We ran MS2 on a sheet of NbSnSe2Te2 (+2.4% biaxial strain in its plane) (remark: doubtful) and found that its work function is 5.11 eV.
Experiment gives TiO2 (anatase, I41/amd) a band gap of 3.2 eV (bulk). We ran GW (G₀W₀@PBE) on TiO₂ (titania) (#137) and found that its calculated band gap is 3.80 eV.
Experiment gives Ag (Fm-3m) a bulk modulus of 103.6 GPa (fcc, 298 K). We ran DFT (PBEsol) on Ag (elemental silver) (remark: doubtful) and found that its K_0 is 120 GPa.
When Mn₂CoPt (#123) is calculated with SevenNet-l3i5 (machine-learned potential), the K_0 is 178 GPa.
We ran MACE-MPA-0 (machine-learned potential) on L12 NbZn₃ (#221) (remark: without LO-TO splitting) and found that its highest Γ-point phonon frequency is 237 1/cm.
We ran DFT (PBEsol) on a 2D sheet of WNbS₄ and found that its average nearest-neighbor distance is 2.410 Å, its distance between the outermost atomic planes is 3.130 Å, its a-axis lattice constant is 3.233 Å, its lattice parameter b is 5.615 Å and its average nearest-neighbor distance at the 6-coordinate Nb site is 2.447 Å.
We ran rev-vdW-DF2 on HfPdTe₄ (#10) and found that its mean atomic volume is 27.8 A^3/atom.
Measurements on Ag3AsO4 (P-43n) find a volume of 14.31 Å³/atom (diffraction). When Ag₃AsO₄ (silver orthoarsenate) (#218) is calculated with MACE-MPA-0 (machine-learned potential), the mean atomic volume is 15.3 A^3/atom.
When ScInN2 (P4/mmm) is calculated with r2SCAN meta-GGA, the ΔE_f is -1.03 eV atom⁻¹.
We ran HSE06 hybrid DFT on a 2D sheet of MoWS₄ (biaxially strained in plane by +3%) and found that its calculated min. direct gap is 1.998 eV.
We ran rigid-ion Morse (force field) on SnGeSi₂O₈ (#6) ((100) in-plane biaxial strain of -0.75%) and found that its energy difference ΔE with respect to the unstrained lattice is 1.565 meV/atom and its average in-plane stress (tensile positive) is -3.562 GPa.
When ScAlO₃ (scandium orthoaluminate) (#161) is calculated with DFT (PBE), the hole effective mass (harmonic mean over directions) is 1.134 m0.
In experiments on unstrained RuS2 (C2 type, Pa-3), the density is 6.14 g/cm³. We ran r2SCAN meta-GGA on laurite (ruthenium disulphide) ((001) in-plane biaxial strain of -1.5%) and found that its volumetric mass density is 6.310 g/cc, its average nearest-neighbor distance is 2.219 Å, its shortest S–neighbor distance in the first coordination shell is 2.163 Å, its first-shell S bond distance (max.) is 2.357 Å and its perpendicular strain ε_⊥ along the (001) normal is 0.441 %.
We ran DFT (PBE) on Fe₃Ni₂Co₃Ga₂ (#99) and found that its density of states N(E) averaged over approximately E_F ± 0.2 eV is 0.761 states/eV per atom, its spin polarization P close to the Fermi level is -46.48 % and its maximum atom-resolved spin moment is 2.812 μB.
When a sheet of SnZnTe2 (-1.5% biaxial strain in its plane) is calculated with DFT (PBEsol) (remark: doubtful), the ionization energy is 5.48 eV.
In experiments on BP (cubic, F-43m), the density is 2.97 g/cm³. We ran DFT (PBEsol) on rocksalt boron monophosphide and found that its volumetric mass density is 3.510 g/cc, its average nearest-neighbor distance is 2.146 Å, its a-axis lattice constant is 4.292 Å and its shortest distance between boron and a neighbouring atom is 2.146 Å.
When ZrVSe4 (P4/mmm) is calculated with PET-OMat-S (machine-learned potential), the ΔE_f is -0.67 eV atom⁻¹.
We ran r2SCAN meta-GGA on Ga₂PSb (#160) ((0001) in-plane biaxial strain of -1%) and found that its density of states N(E) averaged over approximately E_F ± 0.2 eV is 0.018 states/eV per atom, its energy difference ΔE with respect to the unstrained lattice is 2.437 meV/atom and its average in-plane stress (tensile positive) is -1.544 GPa.
When a sheet of GeS is calculated with WC, the ionization energy is 5.13 eV.
When rock-salt MgSe (Fm-3m) is calculated with PET-OMat-S (machine-learned potential), the polycrystalline longitudinal sound velocity is 5.383 km/s, the polycrystalline shear wave velocity is 3.198 km/s and the θ_D from elastic constants is 382.9 K.
We ran DFT (PBEsol) on Si₅C₄Ge (#160) (at a pressure of 7.5 GPa) and found that its density of states N(E) averaged over approximately E_F ± 0.2 eV is 0.122 states/eV per atom.
We ran GFN1-xTB (tight binding) on SnGe₃ (#115) ((100) in-plane biaxial strain of +2%) and found that its energy difference ΔE with respect to the unstrained lattice is 7.231 meV/atom and its average in-plane stress (tensile positive) is 2.134 GPa.
When NaBaZrBiO₆ (#216) ((001) in-plane biaxial strain of +0.5%) is calculated with DFT (PBEsol), the volumetric mass density is 6.389 g/cc, the average nearest-neighbor distance is 2.247 Å, the shortest O–neighbor distance in the first coordination shell is 2.062 Å, the first-shell O bond distance (max.) is 2.099 Å and the perpendicular strain ε_⊥ along the (001) normal is -0.217 %.
We ran LAK on WGeSi (#107) and found that its density of states N(E) averaged over approximately E_F ± 0.2 eV is 0.084 states/eV per atom.